At the r2SCAN level, MoWGe4 (Cmmm) (at 9 GPa) shows a unit-cell edge length a of 4.626 angstrom, a cell length b of 8.071 angstrom, a c of 4.627 angstrom, a density of 10.96 g cm⁻³, an average nearest-neighbor distance ⟨d<sub>NN</sub>⟩ of 2.639 angstrom and a shortest center-to-vertex distance in the Mo coordination polyhedron of 2.660 angstrom.
At the PBEsol level, V4WCr (P4/mmm) shows a unit-cell edge length a of 2.971 angstrom, a c of 8.876 angstrom, a density of 9.320 g cm⁻³, an average nearest-neighbor distance ⟨d<sub>NN</sub>⟩ of 2.556 angstrom and a mean bond length at the V site for 14-fold coordination of 2.741 angstrom.
According to r2SCAN, PdPt<sub>2</sub>Sb<sub>2</sub> (R-3m, No. 166) (+2% uniaxial strain along [1-100]) has a unit-cell edge length a of 4.076 angstrom, a c of 21.20 angstrom, a density of 12.29 g cm⁻³, an average nearest-neighbor distance ⟨d<sub>NN</sub>⟩ of 2.655 angstrom, a shortest center-to-vertex distance in the Pd coordination polyhedron of 2.782 angstrom and a longest center-to-vertex distance in the Pd coordination polyhedron of 2.828 angstrom.
At the r2SCAN level, SiO<sub>2</sub> (Ama2, No. 40) shows a unit-cell edge length a of 8.310 angstrom, a cell length b of 8.811 angstrom, a c of 4.993 angstrom, a density of 2.183 g cm⁻³ and an average nearest-neighbor distance ⟨d<sub>NN</sub>⟩ of 1.611 angstrom. As measured, SiO2 (hexagonal quartz-like) has a density of 2.65 g/cm³.
According to PBEsol, Hg<sub>2</sub>ZnSe<sub>3</sub> (P3m1, No. 156) has a unit-cell edge length a of 4.210 angstrom, a c of 10.39 angstrom, a density of 7.323 g cm⁻³, an average nearest-neighbor distance ⟨d<sub>NN</sub>⟩ of 2.546 angstrom, a shortest center-to-vertex distance in the Hg coordination polyhedron of 2.622 angstrom and a longest center-to-vertex distance in the Hg coordination polyhedron of 2.637 angstrom.
According to HSE06+D3, BiTeF (P3m1, No. 156) (+0.8% uniaxial strain along [11-20]) has a unit-cell edge length a of 4.169 angstrom, a c of 5.096 angstrom, a density of 7.662 g cm⁻³, an average nearest-neighbor distance ⟨d<sub>NN</sub>⟩ of 2.678 angstrom, a shortest center-to-vertex distance in the F coordination polyhedron of 2.525 angstrom and a longest center-to-vertex distance in the F coordination polyhedron of 2.540 angstrom.
At the r2SCAN level, Cu2GaAlS2Se2 (C2) shows a unit-cell edge length a of 7.704 angstrom, a cell length b of 10.79 angstrom, a c of 5.437 angstrom, a density of 4.622 g cm⁻³, an average nearest-neighbor distance ⟨d<sub>NN</sub>⟩ of 2.316 angstrom and a ∠(a, c) of the conventional cell of 134.9 deg.
According to r2SCAN, In<sub>2</sub>Ga<sub>2</sub>Al<sub>3</sub>P<sub>7</sub> (R3m, No. 160) has a unit-cell edge length a of 3.951 angstrom, a c of 68.03 angstrom, a density of 3.612 g cm⁻³ and an average nearest-neighbor distance ⟨d<sub>NN</sub>⟩ of 2.387 angstrom.
According to PBEsol, MnFe (Cmmm) (remark: doubtful) has a unit-cell edge length a of 3.469 angstrom, a cell length b of 10.38 angstrom, a c of 3.475 angstrom, a density of 8.826 g cm⁻³ and an average nearest-neighbor distance ⟨d<sub>NN</sub>⟩ of 2.435 angstrom.
At the HSE06 level, InGa<sub>3</sub>PSb<sub>2</sub>As (Pmm2, No. 25) (-2% uniaxial strain along [001]) shows a unit-cell edge length a of 4.252 angstrom, a cell length b of 8.459 angstrom, a c of 5.855 angstrom, a density of 5.310 g cm⁻³, an average nearest-neighbor distance ⟨d<sub>NN</sub>⟩ of 2.509 angstrom and a shortest center-to-vertex distance in the P coordination polyhedron of 2.425 angstrom.
According to r2SCAN, TiSiC2 (P-4m2) has a unit-cell edge length a of 3.190 angstrom, a c of 4.619 angstrom, a density of 3.531 g cm⁻³, an average nearest-neighbor distance ⟨d<sub>NN</sub>⟩ of 1.942 angstrom, a shortest center-to-vertex distance in the Si coordination polyhedron of 1.913 angstrom and a longest center-to-vertex distance in the Si coordination polyhedron of 1.913 angstrom.
At the PBEsol level, TiTaAl<sub>2</sub> (Pmmm, No. 47) shows a unit-cell edge length a of 2.814 angstrom, a cell length b of 4.065 angstrom, a c of 5.610 angstrom, a density of 7.318 g cm⁻³ and an average nearest-neighbor distance ⟨d<sub>NN</sub>⟩ of 2.795 angstrom.
According to HSE06, Mg<sub>2</sub>Zn<sub>3</sub>CdS<sub>2</sub>Se<sub>4</sub> (P1, No. 1) (-4.5% biaxial strain in the (100) plane) has a unit-cell edge length a of 6.888 angstrom, a cell length b of 6.726 angstrom, a c of 6.745 angstrom, a density of 4.519 g cm⁻³, an average nearest-neighbor distance ⟨d<sub>NN</sub>⟩ of 2.379 angstrom and a shortest center-to-vertex distance in the Mg coordination polyhedron of 2.387 angstrom.
At the r2SCAN level, Ni<sub>2</sub>B (C2/m, No. 12) shows a unit-cell edge length a of 7.665 angstrom, a cell length b of 2.953 angstrom, a c of 5.575 angstrom, a density of 8.123 g cm⁻³, an average nearest-neighbor distance ⟨d<sub>NN</sub>⟩ of 1.986 angstrom and a ∠(a, c) of the conventional cell of 123.8 deg. In experiments on Ni2B (tetragonal, I4/mcm), the density is 8.05 g/cm³ (theoretical density from lattice).
At the r2SCAN+D3(BJ) level, Hf3S3Se2Te (Cm) shows a unit-cell edge length a of 14.24 angstrom, a cell length b of 3.727 angstrom, a c of 8.852 angstrom, a density of 6.760 g cm⁻³, an average nearest-neighbor distance ⟨d<sub>NN</sub>⟩ of 2.595 angstrom and a ∠(a, c) of the conventional cell of 106.4 deg.
According to r2SCAN, Al4P2AsSb (I-4) has a unit-cell edge length a of 5.702 angstrom, a c of 11.35 angstrom, a density of 3.298 g cm⁻³ and an average nearest-neighbor distance ⟨d<sub>NN</sub>⟩ of 2.423 angstrom.
At the r2SCAN level, LaLuZrGa<sub>2</sub> (I-4m2, No. 119) (at 8 GPa) shows a unit-cell edge length a of 4.314 angstrom, a c of 12.15 angstrom, a density of 8.000 g cm⁻³, an average nearest-neighbor distance ⟨d<sub>NN</sub>⟩ of 2.755 angstrom, a shortest center-to-vertex distance in the Lu coordination polyhedron of 2.826 angstrom and a longest center-to-vertex distance in the Lu coordination polyhedron of 3.050 angstrom.
At the r2SCAN level, chalcopyrite MgSiAs2 (I-42d) shows a unit-cell edge length a of 5.911 angstrom, a c of 10.70 angstrom, a density of 3.593 g cm⁻³, an average nearest-neighbor distance ⟨d<sub>NN</sub>⟩ of 2.424 angstrom and a mean bond length at the Mg site for 4-fold coordination of 2.614 angstrom. Measurements on MgSiAs2 (I-42d) find a = 5.908, c = 10.6 Å.
At the PBEsol level, YNiP2 (I-4m2) shows a unit-cell edge length a of 3.771 angstrom, a c of 9.083 angstrom, a density of 5.388 g cm⁻³ and an average nearest-neighbor distance ⟨d<sub>NN</sub>⟩ of 2.372 angstrom.
According to r2SCAN+rVV10, MoTlOCl<sub>4</sub> (C2, No. 5) (-0.75% biaxial strain in the (100) plane) has a unit-cell edge length a of 11.87 angstrom, a cell length b of 4.012 angstrom, a c of 7.278 angstrom, a density of 4.649 g cm⁻³, an average nearest-neighbor distance ⟨d<sub>NN</sub>⟩ of 2.286 angstrom and a shortest center-to-vertex distance in the O coordination polyhedron of 1.691 angstrom.
At the r2SCAN level, BaMgAl<sub>2</sub>Si (Imm2, No. 44) shows a unit-cell edge length a of 4.598 angstrom, a cell length b of 4.630 angstrom, a c of 11.13 angstrom, a density of 3.416 g cm⁻³ and an average nearest-neighbor distance ⟨d<sub>NN</sub>⟩ of 2.818 angstrom.
At the r2SCAN level, VPt<sub>3</sub>Zn<sub>2</sub> (P4/mmm, No. 123) shows a unit-cell edge length a of 2.783 angstrom, a c of 10.95 angstrom, a density of 15.02 g cm⁻³ and an average nearest-neighbor distance ⟨d<sub>NN</sub>⟩ of 2.667 angstrom.
At the r2SCAN+D3(BJ) level, PoCl (C2/m, No. 12) (+1.5% biaxial strain in the (001) plane) shows a unit-cell edge length a of 13.91 angstrom, a cell length b of 4.311 angstrom, a c of 10.27 angstrom, a density of 6.426 g cm⁻³, an average nearest-neighbor distance ⟨d<sub>NN</sub>⟩ of 2.752 angstrom and a shortest center-to-vertex distance in the Po coordination polyhedron of 2.555 angstrom.
According to r2SCAN+D3(BJ), gamma-InSe (R3m) has a unit-cell edge length a of 4.023 angstrom, a c of 25.30 angstrom, a density of 5.443 g cm⁻³, an average nearest-neighbor distance ⟨d<sub>NN</sub>⟩ of 2.645 angstrom, a shortest center-to-vertex distance in the In coordination polyhedron of 2.644 angstrom and a longest center-to-vertex distance in the In coordination polyhedron of 2.787 angstrom. Measurements on InSe (R3m) find a = 4.001 Å (γ, single crystal) and a density of 5.53 g/cm³ (rhombohedral).